formula & symmetry & case & measured & method & remark & result \\
\hline
Na2ZnSnCl6 & R3, rhombohedral & - & - & DFT-r2SCAN & without LO-TO splitting & highest Γ-point phonon frequency 264 cm⁻¹ \\
ordered Mg0.5Cd0.5PbP2 & I-4, tetragonal & - & - & DFT-PBEsol & - & average volume per atom 26.4 A^3/atom \\
LuRh2PtB & P4/mmm, tetragonal & - & - & DFT-r2SCAN & - & electronic density of states near the Fermi level (within about 0.2 eV) 0.051 states/eV per atom \\
TaWN2 & P31m, trigonal & - & - & DFT-PBEsol & - & ΔEf -0.75 eV/atom \\
Ca2N2F & C2/c, monoclinic & (001) plane strained biaxially by +2% & - & DFT-PBEsol & - & lowest Γ-point phonon frequency excluding acoustic modes (imaginary reported as negative) 136.8 cm⁻¹ \\
Ba2Cd & C2/m, monoclinic & - & - & DFT-PBEsol & - & electronic density of states near the Fermi level (within about 0.4 eV) 1.024 states/eV per atom; ω_max(Γ) of the simulation cell 87.60 cm⁻¹ \\
Na3SrCa2AsSb2 & Amm2, orthorhombic & - & - & DFT-r2SCAN & - & average volume per atom 28.4 A^3/atom \\
Na4Br3I & I-42m & - & - & PET-OMat-S (machine-learned potential) & - & average volume per atom 38.6 A^3/atom \\
La2AsTe & P4/mmm, tetragonal & - & - & DFT-r2SCAN & without LO-TO splitting & highest Γ-point phonon frequency 172 cm⁻¹ \\
ordered In0.8Al0.2As0.6Sb0.4 & R3m, rhombohedral & (0001) plane strained biaxially by -1.5% & - & DFT-r2SCAN & - & electronic density of states near the Fermi level (within about 0.2 eV) 0.029 states/eV per atom; energy relative to the unstrained structure 4.719 meV per atom; avg. in-plane stress (+ = tension) -1.721 GPa \\
alpha-magnesium dihydride & P42/mnm, tetragonal & under 4.5 GPa & - & DFT-PBEsol & - & lowest Γ-point phonon frequency excluding acoustic modes (imaginary reported as negative) 65.90 cm⁻¹ \\
Hg3SSe2 & C2/c, monoclinic & - & - & DFT-HSE06 & - & calculated lowest direct band-gap energy E_dir 2.380 eV; direction-averaged hole mass mh (harmonic mean) 0.811 m0 \\
NbW2Mo & Fm-3m, cubic & - & - & rev-vdW-DF2 & - & electronic density of states near the Fermi level (within about 0.2 eV) 0.446 states/eV per atom; avg. Fermi velocity vF 7.842 10⁵ m/s; G_VRH 119.3 GPa; aggregate Young's modulus Y (VRH) 312.6 GPa; single-crystal elastic constant C11 468.8 GPa; single-crystal elastic constant C12 175.9 GPa \\
rock-salt ZrN & Fm-3m & +3% uniaxial strain along [111] & unstrained ZrN (Fm-3m): volume 11.99 Å³/atom (diffraction) & DFT-r2SCAN & - & average volume per atom 12.2 A^3/atom \\
LaAlF6 & Fm-3m, cubic & - & - & PBEsol+SOC & - & average volume per atom 17.6 A^3/atom \\
Ca2PbCl6 & C2/m, monoclinic & - & - & r2SCAN+rVV10 & - & ΔEf -2.32 eV/atom \\